Calculated properties

Crystal	Symmetry	Case	expt.	Functional	Computed VBM–CBM gap [eV]
M'-yttrium tantalate	#13	started as P2/c	optical gap 5.1 eV (at an unstated temperature, from absorption and luminescence, on a powder)	HSE06@PBE	5.9
niobium(V) oxide	#55	-	Nb2O5 (phase not stated): band gap 3.4 eV (n-type)	PBE0@PBE	5.1